r2SCAN meta-GGA predicts that IrNiPb4 (space group P4/mmm, #123) has a lowest zone-center optical phonon frequency (negative if imaginary) of 32.05 cm⁻¹.
r2SCAN meta-GGA predicts that Bi2CsF7 (space group Cmmm, #65) (remark: doubtful) has an effective mass of electrons of 0.63 m_e.
In experiments on NiAl (CsCl type, Pm-3m), the formation enthalpy is -28.3 kcal/mol (298 K). r2SCAN meta-GGA gives NiAl (nickel monoaluminide) (space group C2/m, #12) an E_form of -0.61 eV atom⁻¹.
Experimentally, Al3Zr (tetragonal, I4/mmm) has a band gap of 0 eV (a metal, no gap). DFT (PBEsol) predicts that Al3Zr (zirconium trialuminide) (space group P4/mmm, #123) has a theoretical band gap of 0.00 eV.
BEEF-vdW gives Ta3Pd2 (space group I4/mmm) a density of states within about 0.4 eV of the Fermi energy of 0.753 states/eV per atom.
SevenNet-l3i5 (machine-learned potential) gives ErFe2Si2 (space group I4/mmm) an atomic volume of 14.8 A^3/atom.
DFT-LDA predicts that MoPd3 (space group R-3m) (+4.5% shear strain between [1-100] and [11-20]) has a density of states within about 0.2 eV of the Fermi energy of 0.971 states/eV per atom, a ⟨vF⟩ of 4.087 10⁵ m/s, an E(ε) − E(0) of 4.868 meV atom⁻¹ and a shear stress component of 2.408 GPa.
HSE06 hybrid DFT gives Ag2MgY (space group Fm-3m, #225) a theoretical band gap of 0.00 eV.
r2SCAN meta-GGA gives AgLiS (space group Pmn2_1, #31) a cell length a of 4.037 Å, a cell parameter along the b axis of 6.074 Å, a unit-cell parameter c of 4.348 Å, a ρ of 4.574 g/cm3, an average nearest-neighbor distance of 2.458 Å and a mean S–neighbor distance (7 nearest neighbors) of 2.507 Å.
BEEF-vdW predicts that Ba3Ni4Si4Sr (space group I4mm, #107) has an E_form of -0.47 eV atom⁻¹.
PET-OMAD-S (machine-learned potential) predicts that Cu2HfIr (space group P4/mmm, #123) has a polycrystalline shear modulus in the Voigt-Reuss-Hill approximation of 73.18 GPa, a Young's modulus E in the Hill approximation of 193.5 GPa, a C11 of 278.8 GPa, a C12 of 178.5 GPa, a C13 of 116.6 GPa and a C33 of 260.9 GPa.
r2SCAN meta-GGA predicts that AgAl2CuNi4 (space group Cmmm, #65) has a ρ of 7.947 g/cm3, an average nearest-neighbor distance of 2.500 Å, a cell length a of 5.399 Å, a cell parameter along the b axis of 6.533 Å, a unit-cell parameter c of 5.452 Å and a mean Cu–neighbor distance (12 nearest neighbors) of 2.557 Å.
DFT (PBEsol) predicts that Al2GaIn3P6 (space group C2/m, #12) has a density of states within about 0.4 eV of the Fermi energy of 0.456 states/eV per atom.
PET-OMat-S (machine-learned potential) predicts that CoRuY4 (space group I422, #97) has an atomic volume of 23.9 A^3/atom.
DFT-LDA gives Al2GaInSb4 (space group Amm2, #38) a theoretical band gap of 0.16 eV.
DFT (PBEsol) gives HfWSi (space group Fmmm) a bulk elastic modulus of 210 GPa.
DFT-LDA predicts that AsNa2S4Sc (space group P2/m, #10) has a harmonic average of the effective mass of holes over crystal directions of 0.391 m_e.
WC gives ZrTi5Ga2N2 (space group Amm2) a density of states within about 0.2 eV of the Fermi energy of 0.616 states/eV per atom.
HSE06+D3(BJ) gives Mo3SSe7W (space group P3m1, #156) (at 3 GPa) a theoretical band gap of 0.83 eV.
PBEsol+SOC predicts that Cu2NbTi3 (space group P4/mmm, #123) (on the lattice of Ti3NbPd2) has a net magnetization of 0.17 μ_B/atom.
HSE06 hybrid DFT predicts that B4N5Sc (space group I-4m2, #119) has an E_form of -0.94 eV atom⁻¹.
GW (G₀W₀@PBEsol) gives Al2GaN6Y3 (space group P3m1, #156) a theoretical smallest direct gap of 3.182 eV.
r2SCAN meta-GGA predicts that BaCaSiBi (space group Pmmm) has an atomic volume of 31.3 A^3/atom.
In the lab, unstrained Ba2ZrO4 (I4/mmm) shows a = 4.205, c = 13.587 Å (diffraction). r2SCAN meta-GGA gives Ruddlesden-Popper Ba2ZrO4 (space group I4/mmm) (-1.5% biaxial strain in the (001) plane) a cell length a of 4.133 Å, a unit-cell parameter c of 13.62 Å, a ρ of 6.136 g/cm3, an average nearest-neighbor distance of 2.255 Å, a minimum first-shell coordination distance d_min of Zr of 2.066 Å and a maximum distance from Zr to its first-shell neighbors of 2.135 Å.